{"compound": "Hf2NS", "space_group": "P63/mmc", "method": "PBEsol", "mean density of states in a window of roughly ±0.2 eV centred on EF [states/eV per atom]": 0.397, "G_Hill [GPa]": 105.4, "aggregate Young's modulus Y (VRH) [GPa]": 268.8, "C11 [GPa]": 303.3, "C12 [GPa]": 125.2, "C13 [GPa]": 154.7}
{"compound": "Cs2HgGeSe4", "space_group": "I-4", "method": "LDA", "volume [Å3/atom]": 32}
{"compound": "chalcopyrite silver indium sulfide", "method": "CHGNet 0.3.0 (machine-learned potential)", "remark": "without LO-TO splitting", "maximum zone-center phonon frequency (no LO-TO splitting) [cm⁻¹]": 241}
{"compound": "BaCuAlSi2", "space_group": "I-4m2", "method": "HISS", "calculated band gap Eg [eV]": 0.0}
{"compound": "Hg2Zn2Se3Te", "space_group": "Cm", "method": "r2SCAN+SOC", "remark": "doubtful: the gap is so narrow that the bands may be crossed or inverted", "calculated band gap Eg [eV]": 0.1}
{"compound": "Bi3Tl3Se2STe3", "space_group": "Cm", "method": "LDA", "enthalpy of formation [eV per atom]": -0.3}
{"compound": "alpha-tungsten hexachloride", "system": "at 8 GPa", "observed": "WCl6 (R-3) at ambient pressure: volume 25.50 Å³/atom (diffraction)", "method": "rVV10", "volume [Å3/atom]": 20}
{"compound": "Bi12SnO20", "space_group": "I23", "system": "-3.6% uniaxial strain along [111]", "method": "HSE06", "calculated smallest valence-to-conduction band gap at the same k-point [eV]": 4.017, "energy difference ΔE with respect to the unstrained lattice [meV per atom]": 4.570, "σ_uniaxial (tensile > 0) [GPa]": -2.477}
{"compound": "Sc2ZrZn", "space_group": "P4/mmm", "method": "PBEsol", "mean density of states in a window of roughly ±0.2 eV centred on EF [states/eV per atom]": 1.044, "G_Hill [GPa]": 41.37, "aggregate Young's modulus Y (VRH) [GPa]": 105.4, "C11 [GPa]": 126.3, "C12 [GPa]": 45.20, "C13 [GPa]": 63.15}
{"compound": "Be4ZnSe5", "space_group": "I-4m2", "method": "PBEsol", "C13 [GPa]": 54.65, "C33 [GPa]": 122.8, "C44 [GPa]": 58.40, "ν_VRH": 0.246, "polycrystalline longitudinal elastic wave velocity vl [km/s]": 5.488, "polycrystalline shear wave velocity [km/s]": 3.184}
{"compound": "Mg3CdZn4S8", "space_group": "P3m1", "method": "PBEsol", "directionally averaged long-wavelength refractive index": 2.312}
{"compound": "K2Li2ZrTe4", "space_group": "C222", "method": "PET-OMat-S+D3(BJ) (machine-learned potential)", "G_Hill [GPa]": 8.86, "aggregate Young's modulus Y (VRH) [GPa]": 22.50, "ν_VRH": 0.271, "polycrystalline longitudinal elastic wave velocity vl [km/s]": 2.657, "polycrystalline shear wave velocity [km/s]": 1.490, "elastic Debye temperature θD [K]": 155.4}